TcIr8 [I4/mmm] by r2SCAN+rVV10 → net magnetic moment μ 0.0 μB/atom
SnHgCu2SeS3 [Cm, no. 8], (110) surface plane by r2SCAN+rVV10 (remark: from the mean of two faces 0.3 eV apart; a learned potential puts a cut that couldn't be used 0.11 J/m² lower) → semi-local DFT electron affinity (EA) 4.87 eV, semilocal IP 4.94 eV
SnNb2C MAX phase [P6_3/mmc, no. 194], (0001) surface plane by the study of adsorption in BEEF-vdW (on RPBE's structures) → BEEF-vdW ensemble uncertainty in the H adsorption energy 0.08 eV, Bayesian error estimate for the OH adsorption energy (BEEF-vdW) 0.29 eV, σ_BEEF-vdW(ΔE_ads(H) − ΔE_ads(OH)) 0.24 eV
silver cadmium aluminum oxide (AgCd2AlO4) [I-42m, no. 121], neutral oxygen monovacancy (V_{O}) by r²SCAN → vacancy-induced change in total magnetic moment 0.00 Bohr magnetons
strontium niobium oxide (SrNb2O6) [Pbam, no. 55] by r²SCAN → modulus of elasticity in shear 56 GPa, elastic modulus 146 GPa
NbPd6In intermetallic [P4/mmm, no. 123] by r²SCAN → modulus of elasticity in shear 80 GPa, elastic modulus 209 GPa
trigonal LaF3 by r²SCAN → net magnetic moment μ 0.0 μB/atom
TbRhPb intermetallic [P-62m, no. 189], (11-21) surface plane by RPBE → RPBE ΔE_ads(*H) -0.373 eV, DFT-RPBE CO adsorption energy -1.55 eV, ΔE(*H) − ΔE(*CO) (GGA-RPBE) 1.17 eV
melilite-type ZnSr2Ge2O7 by G0W0 from r2SCAN → calculated Eg^QP (G₀W₀) 6.09 eV [measured: band gap 4.31 eV (powder, 295 K, diffuse reflectance)]
SnZn8Ge7Te8O48 [P312, no. 149] by r2SCANh → calculated E_gap 3.7 eV
lanthanum rhodium silicide (LaRhSi3) [I4mm, no. 107], (112) surface plane by r²SCAN → E_surf 1.3 J/m2
TaFePt2 intermetallic [I4/mmm, no. 139] by r²SCAN → ΔEf -0.6 eV atom⁻¹
calcium magnesium oxide (CaMg3O4) [Cmmm, no. 65] by DD-RSH-CAM → calculated E_gap 7.6 eV
In5As3Se3 [Cm, no. 8], neutral selenium monovacancy (V_{Se}) by r2SCANh → vacancy-induced change in total magnetic moment 0.00 Bohr magnetons
calcium copper phosphide (CaCu4P2) [R-3m, no. 166], (0001) surface plane by r²SCAN → electron work function 3.8 eV
barium tin sulfide (BaSnS2) [P2_1/c, no. 14] by r2SCAN+rVV10 → volume 29 Å³ per atom [measured: volume 28.57 Å³/atom (diffraction)]
sodium yttrium telluride (NaYTe2) [R-3m, no. 166] by HSE06 → calculated minimum vertical gap between the valence and conduction bands 2.98 eV, calculated Eg (with SOC) 1.54 eV
Zr2InC MAX phase [P63/mmc] by r2SCAN+rVV10 → ΔEf -0.8 eV atom⁻¹
LiCuMnO4 [Imma] by r²SCAN → modulus of elasticity in shear 70 GPa, elastic modulus 181 GPa
magnesium mercury cadmium telluride (MgHg2CdTe4) [I-42m, no. 121], copper in an interstitial position (Cu_{i}) by a hydrogen-like model (on r2SCAN+rVV10's band mass) (remark: a hydrogen-like estimate) → donor level below the CBM 0.01 eV, trap depth of the deepest defect level, relative to the nearest band edge 0.01 eV
indium gallium antimonide (In2GaSb3) [I-4m2, no. 119] by r2SCAN+rVV10 → ΔEf -0.2 eV atom⁻¹
copper chloride (Cu3Cl4) [I-42m, no. 121] by r²SCAN → elongation ratio of the Wulff shape 1, particle flatness (Wulff model) 1.036, surface area fraction of the dominant form on the equilibrium crystal shape 33 %, average surface energy γ_avg of the Wulff particle 0.19 J/m2, formation energy at a particle size of 5 nm -0.661 eV atom⁻¹, sphericity Ψ of the equilibrium particle shape 0.96
silver copper sulfide (AgCuS) [Cmcm, no. 63] by r²SCAN → density 6.14 g/cm3, energy relative to competing phases 17 meV/atom, cohesive energy (E_coh) 3.42 eV atom⁻¹ [measured: density 6.26 g/cm³ (stromeyerite, calculated from X-ray cell)]
Nb3Sb [Pm-3n], (210) surface by r²SCAN → electron work function 4.1 eV